compound  functional  volume per atom [Å³ per atom]  measured
bcc magnesium  PBE+D3  23.0  Mg (P63/mmc): volume = 23.79 Å³/atom (diffraction)